Computed values

tetragonal LaNbO4 (at 5 GPa) was studied in rev-vdW-DF2, where its calculated lowest direct bandgap equals 4.256 eV. Measurements on LaNbO4 (monoclinic fergusonite, C2/c) at ambient pressure find a band gap of 4.35 eV (powder, UV-vis diffuse reflectance). Within HSE06@PBE, a nanosheet of ordered Hf0.5Zr0.5O2 (+1% uniaxial strain in its plane, at right angles to a shortest lattice vector) is found to have a calculated lowest direct bandgap of 6.710 eV. Within DFT (PBE), CsNbWO6 [Imma, #74] (+4.5% biaxial strain in the (100) plane) is found to have a calculated lowest direct bandgap of 2.784 eV. Within r2SCAN meta-GGA, a sheet of GaTe (+6% uniaxial strain in its plane, at right angles to a shortest lattice vector, other dimensions held) is found to have a calculated lowest direct bandgap of 1.602 eV. Within PBE0@PBE, NaNbSe2 [P6_3/mmc, #194] is found to have a calculated lowest direct bandgap of 2.341 eV. Within HSE06@PBE, K2AgSbBr6 [Fm-3m, #225] (at 3 GPa) is found to have a calculated lowest direct bandgap of 2.671 eV. SrAg2ZrTe4 [Cmm2, #35] was studied in HSE06 hybrid DFT, where its calculated lowest direct bandgap equals 2.079 eV. alpha-Si3N4 [P31c, #159] was studied in DFT (PBE), where its calculated lowest direct bandgap equals 4.751 eV. Experimentally, it has an optical gap of 5.6 eV (powder, diffuse reflectance edge).